Calculated properties

At the r²SCAN level, Ni2VGa (Fm-3m, #225) shows a volume of 12 Å³/atom. As measured, it has a volume of 12.23 Å³/atom (diffraction).

At the revPBE+D3 level, Zn2P2S6 (C2/m, #12) shows a volume of 19 Å³/atom.

According to GGA-PBEsol, Ba2HgS5 (Pnma, #62) has a volume of 27 Å³/atom. When it is measured, the volume is 27.67 Å³/atom (293 K, diffraction).

At the GGA-PBEsol level, EuVO4 (I41/amd, #141) shows a volume of 14 Å³/atom.

According to r2SCAN0, cubic BaSnO3 has a volume of 14 Å³/atom. In experiments on BaSnO3 (Pm-3m), the volume is 13.87 Å³/atom (diffraction).

According to LDA, Na5Al3F14 (P4/mnc) has a volume of 11 Å³/atom. In experiments on it, the volume is 11.63 Å³/atom (diffraction).

According to r2SCANh, YAG (Y3Al5O12) (Ia-3d) has a volume of 11 Å³/atom. In the lab, Y3Al5O12 (Ia-3d) shows a volume of 10.80 Å³/atom (293 K, diffraction).

At the PET-MAD (a learned potential that was trained on r2SCAN), at its own relaxed structure and not DFT's level, Pd3Si (Pnma, #62) shows a volume of 15 Å³/atom.

According to vdW-DF-cx, Na2ZnSn2S6 (Fdd2, #43) has a volume of 25 Å³/atom. Measurements on Na2ZnSn2S6 (Fdd2) find a volume of 25.28 Å³/atom (293 K, diffraction).

According to vdW-DF3-opt2, eta-AuSn4 (Ccce, #68) has a volume of 26 Å³/atom. Measurements on AuSn4 (Aea2) find a volume of 24.84 Å³/atom (diffraction).

According to HSE06+D3, Pb2VO2(SeO3)2Cl (P21, #4) has a volume of 15 Å³/atom. As measured, Pb2VO2(SeO3)2Cl (P21) has a volume of 15.75 Å³/atom (293 K, diffraction).

According to r2SCAN+rVV10, TbPO4 (I41/amd) has a volume of 12 Å³/atom. As measured, it has a volume of 12.13 Å³/atom (diffraction).

At the r2SCAN0 level, melonite (NiTe2) shows a volume of 24 Å³/atom. Experimentally, it has a volume of 22.94 Å³/atom (diffraction).

At the AM05 level, fluorite-type LuH2 shows a volume of 10 Å³/atom. Experiment gives it a volume of 10.62 Å³/atom (diffraction).

At the BEEF-vdW level, Sc5Pb3 (P63/mcm, #193) shows a volume of 25 Å³/atom. Experiment gives it a volume of 23.90 Å³/atom (diffraction).

At the revTPSS level, alpha-Pt2Si shows a volume of 15 Å³/atom. In the lab, it shows a volume of 15.49 Å³/atom (diffraction).